Computed values

| Crystal | Space group | System | expt. | Method | Volume per atom [A^3/atom] |
|---|---|---|---|---|---|
| WC-type TaN | - | under 6 GPa pressure | TaN (P-6m2) at ambient pressure: volume 10.78 Å³/atom (diffraction) | MS2 | 10.5 |
| zinc-blende GaSb | F-43m, cubic | - | - | GGA-PBEsol | 28.6 |
| monoclinic ordered TaAs0.75P0.25 | C2, monoclinic | - | - | GGA-PBEsol | 16.7 |
| monoclinic TaAs2 | C2/m, monoclinic | - | - | GGA-PBEsol | 17.7 |